Calculated properties

Formula; Space group; System; Functional; Result; experimental value
BaZnO2; P3121; -; DD-RSH-CAM; calculated minimum vertical band gap 5.250 eV; -
rhombohedral NaBrF6; R-3m; -; DFT-HSE06; calculated minimum vertical band gap 5.141 eV; -
In2NbSbO8; P2; -; GW (G0W0 from PBE); calculated minimum vertical band gap 4.081 eV; -
monoclinic C24H14N2O2S2; P21/c; -; DFT (LDA); calculated minimum vertical band gap 0.729 eV; C24H14N2O2S2 (P21/c): optical gap = 1.8 eV (film, UV-Vis absorption)
orthorhombic ScInO3; Pmn21; in the unit cell of YScO3; GW (G0W0 from r2SCAN); calculated minimum vertical band gap 3.408 eV; -
monoclinic C6H6F8O6; C2/c; under 4 GPa; DD-r2SCANH; calculated minimum vertical band gap 9.458 eV; -
rhombohedral RbKSrCr2O8; R3m; +4.5% equibiaxial strain in (0001), other strain components zero; DFT-r2SCAN; calculated minimum vertical band gap 3.292 eV; -
monoclinic Ge2H2Cl4; P21/c; -; PBEsol+D3; calculated minimum vertical band gap 3.652 eV; -
Li2PtH6; Fm-3m; -; DFT-HSE06; calculated minimum vertical band gap 5.644 eV; -
rhombohedral GaAl3BP5; R3m; -; DFT-HSE06; calculated minimum vertical band gap 1.853 eV; -
InAl3Sb2As2; R3m; -; PBEsol0; calculated minimum vertical band gap 1.088 eV; -
trigonal ordered Zn0.875Hg0.125Se0.875Te0.125; P3m1; +2% uniaxial deformation along [0001]; DFT-HSE06; "calculated minimum vertical band gap 0.940 eV; strain energy Es 2.804 meV atom⁻¹; σ (uniaxial, tension positive) 1.918 GPa"; -
orthorhombic SeO2 (selenium(IV) oxide); Pmc21; under 1 GPa; B1WC; calculated minimum vertical band gap 5.400 eV; -
trigonal SrNiTeO6; P312; -; GW (G0W0 from PBE); calculated minimum vertical band gap 2.655 eV; -
triclinic C14H14Cl2ZnN2O; P-1; -; DD-PBE0; calculated minimum vertical band gap 4.017 eV; -
orthorhombic ordered MgS0.5Te0.5; Pmc21; -; vdW-DF-C09; calculated minimum vertical band gap 2.269 eV; -